Simulation summary

RhAsSe (space group P213); PET-OMAD-S (machine-learned potential); mean atomic volume: 17.3 Å3/atom
GeBr2 (space group P212121); HSE06 hybrid DFT; theoretical minimum direct energy gap: 2.506 eV
CoCuAl2 (space group P4/mmm), on the lattice of TiCuAl2; r2SCAN meta-GGA; N(E) within ~0.2 eV of EF: 0.357 states/eV per atom; average electron speed at the Fermi level: 6.017 10⁵ m/s; spin polarization near the Fermi level: -36.87 %; largest local spin magnetic moment μ_spin: 1.325 μB
Sr2PdCu (space group R3m), -3% biaxial strain in the (11-20) plane; CHGNet 0.3.0 (machine-learned potential); energy difference ΔE with respect to the unstrained lattice: 5.205 meV per atom; average in-plane stress (tensile positive): -0.912 GPa
ZnMoPt6 (space group P4/mmm); HSE06 hybrid DFT (remark: doubtful: it includes the strain energy of another functional's geometry); enthalpy of formation: -0.41 eV atom⁻¹
SrH4O2BrCl (space group Cm); MACE-MPA-0 (machine-learned potential) (remark: doubtful: it relaxed to a cell whose proportions differ from the given one's by over 8%); mean atomic volume: 20.2 Å3/atom
MgTlO6I (space group P312), at 12 GPa; HSE06 hybrid DFT (remark: without LO-TO splitting); maximum zone-center phonon frequency (no LO-TO splitting): 801 cm^-1
CaF2-type CoSi2; PBEsol+DMFT; maximum PM-phase persistent d-shell moment: 0.037 μB; max. d-shell μ_inst: 1.273 μB; quasi-particle mass in units of the bare band mass: 1.109
rhombohedral Bi2Se3, -4.5% uniaxial strain along [0001]; PET-OMAD-S+D3(BJ) (machine-learned potential); energy difference ΔE with respect to the unstrained lattice: 6.014 meV per atom; tension-positive uniaxial stress: -1.494 GPa
Sb4Al3PAs6 (space group R3m); TM; enthalpy of formation: 0.03 eV atom⁻¹
In2Sc3P5 (space group C2/m); PET-OMAD-S (machine-learned potential); mean atomic volume: 19.3 Å3/atom
Pd2SeS3 (space group P-3m1); r2SCAN+rVV10 (remark: doubtful: it includes the strain energy of another functional's geometry); mixing enthalpy with respect to P-3m1 PdSe2 and P-3m1 PdS2: 1.154 meV per atom
Ca2LaNbO6 (space group I4/m); MACE-MPA-0 (machine-learned potential) (remark: without LO-TO splitting); maximum zone-center phonon frequency (no LO-TO splitting): 776 cm^-1
hcp Ar (space group P63/mmc), at 2 GPa; DFT-LDA; theoretical minimum direct energy gap: 8.348 eV [experimental value: Ar (Fm-3m) at ambient pressure: band gap = 14.2 eV (exciton series limit in absorption and reflection)]
YPt6B2 (space group P6/mmm), on the lattice of CaPt6B2; HSE06 hybrid DFT; theoretical energy band gap: 0.00 eV
HfSe3 (space group P21/m); r2SCAN+rVV10; enthalpy of formation: -1.17 eV atom⁻¹